DFT results

Ba2Co2F2OS2 [#139] | RPBE | density of states within about 0.2 eV of the Fermi level 0.376 states/eV per atom | spin polarisation near the Fermi level -49.49 % | largest spin moment on one atom 2.362 μB
Al3InSb4 [#25] | PET-OMAD-S (machine-learned potential) (remark: doubtful: it relaxed to a cell whose proportions differ from the given one's by over 8%) | volume 29 Å³/atom
WMoO6 [Pm], -1.2% uniaxial strain along [010] | rVV10 (remark: without LO-TO splitting) | highest zone-center phonon frequency 1002 cm-1
Al2N4ScY [#25] | PET-OMAD-S (machine-learned potential) (remark: without LO-TO splitting) | highest zone-center phonon frequency 705 cm-1
Al4S2SeTe [#156] | r2SCAN+D3(BJ)+SOC | formation energy -0.8 eV/atom
CdSeTeZn [#156] | PBEsol (remark: doubtful) | static dielectric constant 11
AlPd [#166], at the lattice parameters of AuAl | AM05 | calculated band gap 0.0 eV
MoS4Ti [#187] | optB88-vdW | volume 19 Å³/atom
TiTaSi2 [P-6m2], +3.38% shear strain between [11-20] and [0001] | r2SCAN | mean distance to the nearest neighbour 2.623 Å | shortest distance from Ta to its first shell of neighbours 2.661 Å | longest distance from Ta to its first shell of neighbours 2.929 Å
Al2CaSi2 [#164], +2% (0001) biaxial strain | r2SCAN | density of states within about 0.2 eV of the Fermi level 0.109 states/eV per atom | energy relative to the unstrained cell 8.691 meV/atom | mean in-plane stress, positive in tension 3.203 GPa
WReS4 [P-6m2], at 4.5 GPa | optB88-vdW | density of states within about 0.2 eV of the Fermi level 0.542 states/eV per atom | largest spin moment on one atom 0.000 μB
α-lead monoxide [#129] | r2SCAN+rVV10 | volume 20 Å³/atom; vs measured: volume 19.84 Å³/atom (diffraction)
NbW [#65] | PBEsol | volume 16 Å³/atom
CdSe6SiW6 [#174] | PBE | formation energy 0.0 eV/atom
SSeZn2 [#115], under biaxial strain of +1.5% in the (001) plane, other dimensions fixed | GLLB-SC | hole mass (harmonic mean over directions) 0.330 m_e
CdCl6Pb2 [#156] | r2SCAN (remark: doubtful: it includes the strain energy of another functional's geometry) | formation energy -1.3 eV/atom
cubic perovskite potassium niobium oxide, under biaxial strain of +2% in the (001) plane, other dimensions fixed | MACE-MPA-0 (machine-learned potential) | energy relative to the unstrained cell 12.73 meV/atom | mean in-plane stress, positive in tension 7.269 GPa
GeNiPtSi [#26] | PET-MAD-S 1.6 (machine-learned potential) | volume 14 Å³/atom
Co2NiPt [#123] | PBE | density 12.62 g/cm³ | mean distance to the nearest neighbour 2.565 Å | lattice constant a 3.628 Å | lattice constant c 3.714 Å | mean distance from the Pt site to its 12 nearest neighbours 2.586 Å
Al2GaInO6 [#187] | MACE-MPA-0 (machine-learned potential) | volume 11 Å³/atom
MoW [#65], [001] axis strained uniaxially by +0.8% | EAM (force field) | lowest optical phonon at the zone centre (negative if imaginary) 146.4 cm⁻¹
AsHgSe2 [#166] | PET-OMat-S (machine-learned potential) | shear modulus (Hill average) 11.87 GPa | Young's modulus (Hill average) 33.10 GPa | elastic constant C11 82.80 GPa | elastic constant C12 38.57 GPa | elastic constant C13 39.51 GPa | elastic constant C33 72.49 GPa
Hf2Se3Te [#11] | MACE-MPA-0+D3(BJ) (machine-learned potential) | shear modulus (Hill average) 24.42 GPa | Young's modulus (Hill average) 56.52 GPa | Poisson's ratio (Hill average) 0.157
scandium orthoaluminate (ScAlO3) [#155], R3 ordered phase, 29% dissimilar pairs | SevenNet-0 (machine-learned potential) | bulk modulus 198 GPa; vs measured: ScAlO3 (orthorhombic perovskite, Pnma): bulk modulus 232 GPa (298 K)